Within GLLB-SC, Ga3P2As (P3m1) (+4.5% shear strain between [11-20] and [0001]) is found to have an effective mass of electrons of 0.19 m0.

Within PBE0@PBE, tetragonal SrSnBr4 (P4/nmm, No. 129) (at 1 GPa) is found to have a theoretical lowest direct band-gap energy E_dir of 4.403 eV.

rhombohedral CdGeP2 (R3m, No. 160) (-1.5% biaxial strain in the (0001) plane) was studied in LDA, where its V/N equals 22 Å³ per atom. As measured, unstrained CdGeP2 (I-42d) has a volume of 22.15 Å³/atom (diffraction).

Within PBEsol, monoclinic Fe2InP (P21, No. 4) is found to have a V/N of 14 Å³ per atom.